Simulation summary

Q: What does r2SCAN meta-GGA give for Si9Ge3N16 in P1 ((100)-plane biaxial strain: -1%)?
A: The lowest optical phonon at the zone centre (negative if imaginary) is 158.0 cm⁻¹, the mean electronic relative permittivity is 4.177 and the long-wavelength refractive index (mean over directions) is 2.044.

Task: estimate the PW91 result for GeSi2 in P3m1 (uniaxially strained by -1% along [0001]).
Answer: volume 21.3 Å³/atom

Q: What does MACE-MPA-0 (machine-learned potential) give for Ti3PtSi4 in Pm (uniaxially strained by -4.5% along [001])?
A: The energy relative to the unstrained cell is 6.512 meV/atom and the uniaxial stress, positive in tension is -3.276 GPa.

Task: estimate the DFT (PBE) result for ScAlN2 in P4/mmm ((100)-plane biaxial strain: -1.5%) (remark: doubtful).
Answer: static permittivity 64.5

Task: estimate the EAM (force field) result for Pd3Au5 in I4/mmm.
Answer: lowest optical phonon at the zone centre (negative if imaginary) 56.39 cm⁻¹

Q: What does DFT (PBEsol) give for RhCu2Al3 in Fmm2 (at p = 10 GPa)?
A: The density of states within about 0.2 eV of the Fermi level is 0.274 states/eV per atom.

Task: estimate the DFT (PBE) result for scandium orthotantalate in Cmc2_1.
Answer: volume 13.1 Å³/atom

Q: What does DFT (PBE) give for TiMoN2 in P-6m2?
A: The lowest optical phonon at the zone centre (negative if imaginary) is 168.6 cm⁻¹.

Task: estimate the LDA (VWN) result for ZrWN2 in R-3m.
Answer: density of states within about 0.2 eV of the Fermi level 0.473 states/eV per atom and mean Fermi velocity 6.059 10⁵ m/s

Task: estimate the DFT-LDA result for YSc3InN5 in Cm.
Answer: volume 11.8 Å³/atom

Q: What does DFT-LDA give for Mo3Ag in P2/m (uniaxially strained by -1.5% along [100])?
A: The density of states within about 0.2 eV of the Fermi level is 0.723 states/eV per atom, the energy relative to the unstrained cell is 1.520 meV/atom and the uniaxial stress, positive in tension is -2.230 GPa.

Task: estimate the PET-OMAD-S (machine-learned potential) result for Ca2Cd3Si in R-3m.
Answer: volume 22.6 Å³/atom

Task: estimate the r2SCAN+rVV10 result for W4Se7Te in P3m1 ((0001)-plane biaxial strain: -3.6%).
Answer: computed smallest direct gap 1.163 eV

Q: What does DFT-LDA give for InSnTe2 in P4/mmm ((001)-plane biaxial strain: -1%)?
A: The volume is 29.3 Å³/atom.

Q: What does PBE0@PBE give for Ga3AlO6 in Cm (+1% biaxial strain in the (100) plane, other dimensions held)?
A: The computed band gap is 4.72 eV.
In experiments on Al0.5Ga1.5O3 (alloy, monoclinic beta, C2/m), the band gap is 5.15 eV (film, XPS energy loss onset).

Q: What does revTPSS give for Mo6CaS8 in R-3 (+1.6% uniaxial strain along [0001])?
A: The computed band gap is 0.00 eV.
As measured, unstrained Mo6CaS8 (Chevrel phase, R-3) has a band gap of 0 eV (a metal, no gap).